{"compound": "tetragonal MgPt2Ni", "space_group": "#123", "system": "alternating spin-up and spin-down (100) planes", "method": "PBEsol", "remark": "doubtful", "maximum local spin moment [μB]": 0.494}
{"compound": "1T-NbS2", "system": "uniaxially strained by -0.5% along [0001]", "experimental value": "unstrained NbS2 (phase not stated): band gap 0 eV (a metal, no gap)", "method": "GFN1-xTB (tight binding)", "remark": "doubtful: it relaxed to a cell whose proportions differ from the given one's by over 8%", "calculated VBM–CBM gap [eV]": 0.00}
{"compound": "triclinic C6H11NO5", "space_group": "#1", "system": "P = 2 GPa", "experimental value": "C6H11NO5 (P1) at ambient pressure: volume 8.15 Å³/atom (150 K, diffraction)", "method": "r²SCAN+D3(BJ)", "volume [A^3/atom]": 7.3}
{"compound": "Hg4PbTe5", "space_group": "R-3m", "method": "r²SCAN", "mass density [g/cm3]": 9.277, "average nearest-neighbor distance ⟨dNN⟩ [Å]": 3.061, "lattice parameter a [Å]": 4.354, "c lattice constant [Å]": 53.88, "average of the 6 shortest interatomic distances from the Hg site [Å]": 3.067}
{"compound": "rhombohedral VIn2AlO6", "space_group": "#146", "method": "LAK", "magnetic moment [μ_B/atom]": 0.20}
{"compound": "tetragonal YFe2GeP", "space_group": "#107", "system": "uniaxially strained by -1.2% along [110]", "method": "r²SCAN", "volume [A^3/atom]": 14.6}
{"compound": "rhombohedral MgB2GeO6", "space_group": "#148", "system": "P = 8 GPa", "method": "HSE06", "lattice parameter a [Å]": 4.522, "c lattice constant [Å]": 14.07, "mass density [g/cm3]": 4.288, "average nearest-neighbor distance ⟨dNN⟩ [Å]": 1.488, "shortest O–neighbor distance in the first coordination shell [Å]": 1.368, "d_max from O to its first coordination shell [Å]": 1.368}
{"compound": "Y2AsTe", "space_group": "R-3m", "method": "PET-OMat-S (machine-learned potential)", "remark": "without LO-TO splitting", "highest Γ-point phonon frequency [cm⁻¹]": 203}
{"compound": "Ag7Cu3", "space_group": "C2/m", "method": "r²SCAN+SOC", "remark": "doubtful: it includes the strain energy of another functional's geometry", "heat of formation [eV/atom]": 0.06}
{"compound": "hexagonal LaAgGa", "space_group": "#194", "method": "HSE06", "heat of formation [eV/atom]": -0.51}
{"compound": "Si5Ge4Sn", "space_group": "Imm2", "system": "at 6 GPa", "method": "GAM", "remark": "doubtful: the gap is so narrow that the bands may be crossed or inverted", "calculated VBM–CBM gap [eV]": 0.10}
{"compound": "tetragonal FeTi2Ga2", "space_group": "#127", "method": "MS-PBEl", "electronic DOS in a window of about ±0.2 eV centered on the Fermi energy [states/eV per atom]": 0.571, "spin polarisation in the vicinity of the Fermi level [%]": 6.30, "maximum local spin moment [μB]": 2.222}
{"compound": "tetragonal Nb2CoCu", "space_group": "#139", "system": "uniaxially strained by +3% along [110], zero transverse strain", "method": "PBEsol", "electronic DOS in a window of about ±0.2 eV centered on the Fermi energy [states/eV per atom]": 0.957, "energy difference ΔE with respect to the unstrained lattice [meV atom⁻¹]": 12.92, "uniaxial stress (+ tensile, − compressive) [GPa]": 9.225}
{"compound": "monoclinic TiMn2Te6", "space_group": "#12", "method": "HSE06", "magnetic moment [μ_B/atom]": 0.67}
{"compound": "trigonal Nb2Pt3", "space_group": "#156", "system": "P = 12 GPa", "method": "PBEsol", "volume [A^3/atom]": 15.2}
{"compound": "orthorhombic CoRu5", "space_group": "#38", "method": "PBEsol", "volume [A^3/atom]": 12.8}